Computed values

crystal & symmetry & case & experiment & method & remark & result \\
\hline
hexagonal Li$_{2}$NbVSe$_{4}$ & P$\bar{6}$m2, no. 187 & Na$_\text{Li}$ center, 1 in 8 & - & r2SCAN+rVV10 & - & theoretical maximum bandgap in the neighbourhood of the Fermi energy 0.282 eV; theoretical energy gap between occupied and unoccupied states 0.282 eV \\
chalcopyrite magnesium silicon arsenide & I$\bar{4}$2d, no. 122 & - & band gap = 1.83 eV & evGW0@r2SCAN & - & theoretical maximum bandgap in the neighbourhood of the Fermi energy 1.487 eV; theoretical energy gap between occupied and unoccupied states 1.487 eV \\
trigonal ordered HfSnS$_{1.5}$Se$_{2.5}$ & P3m1, no. 156 & - & - & HSE06+D3(BJ) & - & theoretical maximum bandgap in the neighbourhood of the Fermi energy 1.126 eV; theoretical energy gap between occupied and unoccupied states 1.126 eV \\
rhombohedral SrCaNI & R3m, no. 160 & Bi$_\text{Ca}$ center, 1 in 7 & - & DD-r2SCANH & doubtful & theoretical maximum bandgap in the neighbourhood of the Fermi energy 1.660 eV \\
CN & Pnnm & Be substituting for N, 12.5% Be & - & GGA-PBEsol & - & theoretical maximum bandgap in the neighbourhood of the Fermi energy 2.245 eV; theoretical energy gap between occupied and unoccupied states 0.000 eV \\
tetragonal Sr$_{2}$SnO$_{4}$ (strontium orthostannate) & P4$_{2}$/ncm, no. 138 & Ba$_\text{Sr}$ center, 1 in 8 & undoped Sr2SnO4 (Cmce): optical gap = 4.6 eV (roughly, at an unstated temperature, by optical absorption) & HSEsol & - & theoretical maximum bandgap in the neighbourhood of the Fermi energy 4.715 eV; theoretical energy gap between occupied and unoccupied states 4.715 eV \\
rhombohedral CsCrTe$_{2}$ & R$\bar{3}$m, no. 166 & - & - & HSE & - & theoretical maximum bandgap in the neighbourhood of the Fermi energy 0.836 eV; theoretical energy gap between occupied and unoccupied states 0.836 eV; largest atomic spin magnetic moment 3.538 μ_B \\
orthorhombic BaGa$_{2}$Se$_{4}$ & Cccm, no. 66 & S$_\text{Se}$ center (site 1 of 2), 1 in 16 & - & HSE & - & theoretical maximum bandgap in the neighbourhood of the Fermi energy 2.904 eV; theoretical energy gap between occupied and unoccupied states 2.904 eV \\
monoclinic AgSeF$_{5}$ & Cc, no. 9 & Cl$_\text{F}$ center (site 5 of 5), 1 in 20 & - & r2SCAN0 & - & theoretical maximum bandgap in the neighbourhood of the Fermi energy 4.877 eV; theoretical energy gap between occupied and unoccupied states 4.877 eV \\
orthorhombic ordered Hf$_{0.5}$Ti$_{0.5}$O$_{2}$ & Pnc2, no. 30 & - & Hf0.5Ti0.5O2 (orthorhombic, Pbcn): optical gap = 3.42 eV (film, as deposited, indirect allowed transition, XPS Hf:Ti 0.48:0.52, optical absorption) & r²SCAN & - & theoretical maximum bandgap in the neighbourhood of the Fermi energy 3.608 eV; theoretical energy gap between occupied and unoccupied states 3.608 eV \\
rhombohedral Mn$_{2}$FeTaO$_{6}$ & R3, no. 146 & neutral Mn$_\text{Fe}$ center, 40-atom cell & - & HSE & - & theoretical maximum bandgap in the neighbourhood of the Fermi energy 1.549 eV; theoretical energy gap between occupied and unoccupied states 1.549 eV; net spin magnetic moment per cell 21 μ_B; largest atomic spin magnetic moment 4.332 μ_B \\
monoclinic Pb$_{4}$SnS$_{5}$ & C2/m, no. 12 & neutral Sn$_\text{Pb}$ center (site 1 of 2), 30-atom cell & undoped Pb0.8Sn0.2S (alloy, Pnma): band gap = 1.22 eV (295 K, diffuse reflectance) & r2SCAN+rVV10 & - & theoretical maximum bandgap in the neighbourhood of the Fermi energy 0.226 eV; theoretical energy gap between occupied and unoccupied states 0.226 eV \\